DFT results

1. cubic strontium difluoride [Fm-3m], ε_biax = +0.5% in the (001) plane: GGA-PBE volume 16.8 Å³ per atom [lab value: unstrained SrF2 (Fm-3m): volume = 16.26 Å³/atom (diffraction)]
2. GeO4Si [C2221], +1.2% shear deformation between [010] and [100]: GGA-PBE (remark: doubtful) mean distance to the nearest neighbour 1.667 Å, shortest distance from Ge to its first shell of neighbours 1.768 Å, longest distance from Ge to its first shell of neighbours 1.771 Å
3. As2STe2 [C2/m]: PBE+D3(BJ) volume 24.7 Å³ per atom
4. Co2Ir [Immm], ε_biax = +3% in the (010) plane: PET-OMat-S (machine-learned potential) energy relative to the unstrained cell 16.01 meV/atom, mean in-plane stress, positive in tension 6.850 GPa
5. AsIn2Sb [P-4m2]: r²SCAN formation energy -0.29 eV per atom
6. As2O8Pb3 [C2]: r²SCAN density 7.467 g/cm³, mean distance to the nearest neighbour 1.867 Å, lattice constant a 9.417 Å, lattice constant b 6.280 Å, lattice constant c 7.496 Å, β of the conventional cell 115.5 ° [lab value: As2O8Pb3 (phase not stated): density = 7.8 g/cm³]
7. AuCrS2 [P-3m1], same cell size and shape as AuCrSe2: GGA-PBE net magnetic moment 0.76 μB per atom
8. Co3NiCu3Zn [P-6m2]: LAK density of states within about 0.2 eV of the Fermi level 0.677 states/eV per atom, spin polarisation near the Fermi level -54.31 %, largest spin moment on one atom 1.979 μB
9. La2O9Ti3Y [P-3m1], 6 GPa: GGA-PBE density of states within about 0.4 eV of the Fermi level 0.403 states/eV per atom
10. Ti2WCN2 [Imm2]: DFT-LDA density of states within about 0.2 eV of the Fermi level 0.403 states/eV per atom
11. spinel trichromium tetroxide [Fd-3m], 8 GPa: GGA-PBE net magnetic moment 0.29 μB per atom
12. NaCl-type cadmium(II) telluride: GGA-PBEsol volume 27.1 Å³ per atom [lab value: CdTe (F-43m): volume = 34.01 Å³/atom (diffraction)]
13. scandium(I) chloride (ScCl) [R-3m]: PBE+D2 density of states within about 0.2 eV of the Fermi level 1.739 states/eV per atom, mean Fermi velocity 0.930 10⁵ m/s
14. SnPt3S4Se4 [P2/m]: rVV10 (remark: without LO-TO splitting) highest zone-center phonon frequency 310 cm⁻¹
15. HfZrO4, sheet, +2% uniaxial strain in its plane, at right angles to a shortest lattice vector: PET-MAD-S 1.6 (machine-learned potential) (remark: without LO-TO splitting) highest zone-center phonon frequency 644 cm⁻¹
16. wurtzite indium(III) phosphide: DFT-LDA hole mass (harmonic mean over directions) 0.145 m_e, shear modulus (Hill average) 33.94 GPa, Young's modulus (Hill average) 87.98 GPa, elastic constant C11 120.9 GPa, elastic constant C12 52.81 GPa [lab value: InP (F-43m): shear modulus = 34.3 GPa (isotropic average of measured elastic constants), Young's modulus = 89 GPa; InP (P63mc): hole mass = 0.25 m_e (nanostructure, in the basal plane, magneto-photoluminescence up to 29 T)]